DFT results

Within r2SCAN meta-GGA, chalcopyrite InCuTe₂ (under +1.8% shear between [110] and [001]) is found to have a mean nearest-neighbour (NN) spacing of 2.641 angstrom, a minimum first-shell distance around In of 2.820 angstrom and a longest In bond length in the first coordination shell of 2.833 angstrom.
WTaN2 in P3m1 was studied in HISS+SOC, where its near-Fermi-level density of states (DOS, window half-width ≈ 0.2 eV) equals 0.570 states/eV per atom and its mean carrier speed at the Fermi energy equals 2.934 10⁵ m/s.
Zn₂AgMg₃ in P4/mmm was studied in PET-MAD-S 1.6 (machine-learned potential) (remark: without LO-TO splitting), where its maximum zone-center phonon frequency (no LO-TO splitting) equals 253 cm-1.
AgAlO2 in I-42d was studied in RPA@r2SCAN, where its relative energy vs. the P63/mmc polymorph equals 83.68 meV atom⁻¹.
Measurements on unstrained GaMnCo2 (Fm-3m) find a saturation moment per atom of 1.018 μB (single crystal, 5 K, SQUID magnetometry). Within N12, Heusler GaMnCo₂ ((111) plane strained biaxially by +2%, remaining dimensions unchanged) is found to have a total magnetic moment per atom of 1.0 μ_B/atom.
Within DFT-LDA, Ti₄ScHf₃Sb₄ in I4mm (remark: doubtful: it includes the strain energy of another functional's geometry) is found to have a ΔEf of -0.6 eV atom⁻¹.
Within SevenNet-0+D3(BJ) (machine-learned potential), Be3PbS3Se in P3m1 is found to have a ΔEf of -0.8 eV atom⁻¹.
Within r2SCAN+D4, BiLi₂KS₄ in I-42m is found to have a calculated band gap of 1.3 eV.
Within r2SCAN+rVV10, Mg₆SSe₂Te₃ in Pm is found to have a calculated band gap of 2.5 eV.
GaMg₃Ba₂ in R-3m was studied in DFT-LDA, where its ΔEf equals -0.2 eV atom⁻¹.
Mg₂Cs₂Si₂O₇ in P-31m was studied in MACE-MPA-0 (machine-learned potential) (remark: without LO-TO splitting), where its maximum zone-center phonon frequency (no LO-TO splitting) equals 838 cm-1.
In the lab, unstrained KNO3 (R3m) shows a = 5.487, c = 9.156 Å (diffraction). In the lab, unstrained KNO3 (α, Pnma) shows a density of 2.11 g/cm³ (289 K). Within r2SCAN meta-GGA, KNO₃-III (+1% biaxial strain parallel to (10-10)) is found to have a c-axis lattice parameter of 8.779 angstrom, a D_calc of 2.222 g cm⁻³, a mean nearest-neighbour (NN) spacing of 1.565 angstrom, a minimum first-shell distance around O of 1.260 angstrom, a longest O bond length in the first coordination shell of 1.262 angstrom and an ε⊥ (normal to the (10-10) plane) of -0.756 %.
Al₄CaAs₄Se in R3m was studied in PET-OMat-S (machine-learned potential) (remark: without LO-TO splitting), where its maximum zone-center phonon frequency (no LO-TO splitting) equals 384 cm-1.
AlMoTi₄ in P4/mmm (keeping the V₄MoAl lattice) was studied in r2SCAN meta-GGA, where its near-Fermi-level density of states (DOS, window half-width ≈ 0.2 eV) equals 1.050 states/eV per atom, its direction-averaged ωp equals 5.102 eV, its basal-plane Drude plasma energy ħω_p equals 6.082 eV, its bulk resistivity × MFP, directional mean equals 7.268 10⁻¹⁶ Ω m², its ρ0λ within the basal plane equals 5.200 10⁻¹⁶ Ω m² and its ρ0 × λ (∥ c) equals 35.48 10⁻¹⁶ Ω m².
Within DFT (PBEsol), ordered Cd₀.₇₅Zn₀.₂₅O in P-43m is found to have a cell volume per atom of 15 A^3/atom.
Within PET-OMat-S (machine-learned potential), Pt₂RbKCs₂C₄ in Cm (-1% biaxial strain parallel to (010)) is found to have a cell volume per atom of 28 A^3/atom.
Within B3PW91, ZnNa₂KH₅ in Immm ((001) plane strained biaxially by -1.5%, remaining dimensions unchanged) is found to have a calculated band gap of 2.3 eV.
Experimentally, unstrained PdTe2 (CdI2 type, P-3m1) has a density of 8.29 g/cm³ (polycrystal). Experimentally, unstrained PdTe2 (P-3m1) has a = 4.03, c = 5.12 Å. 1T-PdTe₂ (ε_[11-20] = -2%, uniaxial) was studied in r2SCAN meta-GGA, where its a-axis lattice constant equals 4.069 angstrom, its c-axis lattice parameter equals 5.300 angstrom, its D_calc equals 8.010 g cm⁻³, its mean nearest-neighbour (NN) spacing equals 2.710 angstrom, its minimum first-shell distance around Te equals 2.710 angstrom and its longest Te bond length in the first coordination shell equals 2.716 angstrom.
RuNbAs in F-43m was studied in DFT-LDA (remark: without LO-TO splitting), where its maximum zone-center phonon frequency (no LO-TO splitting) equals 252 cm-1.
HfAl₂O₅ in Cmcm was studied in DFT (PBEsol), where its frequency of the highest optical mode at Γ in the computed cell equals 855.4 cm-1.
Within r2SCAN meta-GGA, Al₇N₂P₅ in R3m is found to have a D_calc of 2.526 g cm⁻³, a mean nearest-neighbour (NN) spacing of 2.169 angstrom, an a-axis lattice constant of 3.659 angstrom and an average Al-site bond length (first coordination sphere) of 2.245 angstrom.
Experiment gives KBr (Fm-3m) a band gap of 7.4 eV. KBr in Cmcm was studied in DFT-LDA, where its calculated band gap equals 3.9 eV.
Experiment gives unstrained Ba3Lu4O9 (R3) a band gap of 5.64 eV (powder, diffuse reflectance). Within DFT (PBEsol), Ba3Lu4O9 in R32 (+2% biaxial strain in the (0001) plane, other dimensions held) is found to have a calculated lowest direct band-gap energy E_dir of 3.049 eV.
Within DFT (PBEsol), AuLa₂Ge in Amm2 is found to have a ΔEf of -0.8 eV atom⁻¹.
AgMgBO3 in P-1 was studied in mTASK (remark: doubtful), where its mh* (harmonic average over directions) equals 2.381 mₑ.
Within DFT (PBEsol), MoTaCN in Pmn2₁ (keeping the TaNbCN lattice) is found to have an electrical resistivity at 300 K of 52 uOhm cm.
Within GAM, CdScCsBr₆ in P312 (remark: doubtful) is found to have a CBM effective mass of 1.35 mₑ.
CuNiIn₂ in P4/mmm was studied in PET-OMat-S (machine-learned potential), where its bulk modulus B0 equals 95 GPa.
Within HSE06 hybrid DFT, SrSbBiO₆ in P312 (uniaxial [11-20] strain of +3%, laterally clamped) is found to have a calculated band gap of 3.0 eV.
Al₃RuTa₂ in R-3m was studied in PET-OMAD-S (machine-learned potential), where its single-crystal elastic constant C44 equals 107.5 GPa, its Poisson's ratio (Voigt–Reuss–Hill average) equals 0.274, its polycrystalline longitudinal elastic wave velocity vl equals 5.507 km/s, its S-wave velocity of the polycrystalline material equals 3.075 km/s and its θD from the mean sound velocity equals 412.3 K.
Within DFT (PBEsol), SrNiCuSi in P63mc is found to have a lowest q = 0 optical phonon frequency ν_opt (minus sign if imaginary) of 49.18 cm-1, a basal-plane resistivity due to electron-phonon scattering at 300 K of 8.618 uOhm cm, a phonon resistivity ρph parallel to c at T = 300 K of 100.2 uOhm cm, a total EPC strength λ of 0.281 and an electronic mean free path at T = 300 K of 10.63 nm.
RhHf in Pmma was studied in r2SCAN+SOC, where its near-Fermi-level density of states (DOS, window half-width ≈ 0.2 eV) equals 0.726 states/eV per atom and its mean carrier speed at the Fermi energy equals 4.870 10⁵ m/s.